Computed values

hcp Sr [P6_3/mmc] by RPBE -> calculated bandgap energy 0.00 eV [experiment: Sr (phase not stated): band gap = 0 eV (metallic, no gap)]
zincblende Sn0.5Ge0.5 by WC -> calculated bandgap energy 0.00 eV
rorisite (CaFCl) [P4/nmm], at 2 GPa by DFT (PBE) -> calculated bandgap energy 5.63 eV
GaAlN2 [R3m] by DFT (PBE) -> calculated bandgap energy 2.51 eV
tetragonal SrC2 [I4/mmm], -1% uniaxial strain along [110] by PBE0@PBE -> calculated bandgap energy 3.63 eV
TaP [P-6m2] by vdW-DF-C09 -> calculated bandgap energy 0.00 eV [experiment: TaP (I41md): band gap = 0 eV (metallic, no gap)]
Sc2PC2 [I4/mmm] by DFT (PBE) -> calculated bandgap energy 0.00 eV
Nb4Si2CN [P-3m1], with the lattice vectors of Nb4Al2CN by DFT (PBEsol) -> calculated bandgap energy 0.00 eV
BaLiAs [P-6m2], pressurized to 0.5 GPa by GW (G0W0@PBE) -> calculated bandgap energy 1.13 eV
3C-SiC by GW (G0W0@PBEsol) -> calculated bandgap energy 2.23 eV [experiment: band gap = 2.36 eV (3C, 300 K)]
wurtzite ZnS, -1% [0001] uniaxial strain by HSE06@PBE -> calculated bandgap energy 3.53 eV [experiment: unstrained ZnS (P63mc): band gap = 3.87 eV]
Mg2Si [Fm-3m], uniaxially strained by +3% along [001], zero transverse strain by DFT (PBE) -> calculated bandgap energy 0.17 eV [experiment: unstrained Mg2Si (Fm-3m): band gap = 0.78 eV (optical indirect gap)]
BN [P-6m2] by DFT (LDA) -> calculated bandgap energy 4.20 eV [experiment: optical gap = 6.04 eV (deep-UV cryogenic micro-photoluminescence of the exciton)]
ZnO [F-43m], +2.25% biaxial strain in the (001) plane, other dimensions held by r²SCAN+rVV10 -> calculated bandgap energy 0.97 eV [experiment: unstrained ZnO (zinc blende, F-43m): band gap = 3.27 eV]
rocksalt RbI by DFT (PBE) -> calculated bandgap energy 3.77 eV [experiment: band gap = 6.1 eV (rocksalt)]
c-BAs, pressurized to 12 GPa by PBE0 -> calculated bandgap energy 2.49 eV [experiment: BAs (zincblende, F-43m) at ambient pressure: band gap = 1.82 eV]
Zr3InN4 [Pm-3m] by DFT (PBEsol) -> calculated bandgap energy 0.00 eV
InSc2N3 [I4/mmm], -0.75% isotropic strain within the (001) plane by PBE0 -> calculated bandgap energy 2.25 eV
ordered Mg0.5Cd0.5Se [R-3m], with the lattice vectors of MgZnSe2 by DFT (PBE) -> calculated bandgap energy 0.69 eV
C [Fd-3m] by hybrid DFT (HSE06) -> calculated bandgap energy 5.32 eV [experiment: band gap = 5.33 eV (diamond)]
InAl3P4 [P-4m2] by GW (G0W0@PBEsol) -> calculated bandgap energy 2.17 eV
LiF [Fm-3m] by HSE06@PBE -> calculated bandgap energy 11.42 eV [experiment: band gap = 13.6 eV (NaCl structure)]
anatase HfO2 by hybrid DFT (HSE06) -> calculated bandgap energy 6.12 eV [experiment: HfO2 (P21/c): band gap = 5.9 eV]
rhombohedral YOF [R-3m] by mBJ -> calculated bandgap energy 6.62 eV [experiment: band gap = 7.2 eV (powder)]
AlH3 [R-3c], at 15 GPa by DFT (PBE) -> calculated bandgap energy 3.01 eV [experiment: AlH3 (R-3c) at ambient pressure: optical gap = 3.72 eV (powder, UV-vis diffuse reflectance absorption edge)]
M'-type TaYO4 by mBJ -> calculated bandgap energy 5.22 eV [experiment: band gap = 5.1 eV (powder, absorption edge and luminescence excitation)]
antifluorite Li2S, (110) in-plane biaxial strain of +3%, no out-of-plane cell relaxation by GW (G0W0@PBE) -> calculated bandgap energy 4.94 eV
B3 AlP, uniaxially strained by +2% along [111], zero transverse strain by HSE06@PBE -> calculated bandgap energy 2.28 eV [experiment: unstrained AlP (F-43m): band gap = 2.45 eV (300 K)]
Cs4ClF3 [Pm-3m] by DFT (r2SCAN) -> calculated bandgap energy 5.67 eV
β-Li3Sb by revPBE+D3(BJ)+SOC -> calculated bandgap energy 0.60 eV [experiment: band gap = 1.25 eV (β)]
half-Heusler PtYSb by HSE06@PBE -> calculated bandgap energy 0.75 eV [experiment: band gap = 0.16 eV (high-temperature resistivity)]
rocksalt LiCl, pressurized to 5 GPa by hybrid DFT (HSE06) -> calculated bandgap energy 8.24 eV [experiment: LiCl (Fm-3m) at ambient pressure: band gap = 9.4 eV]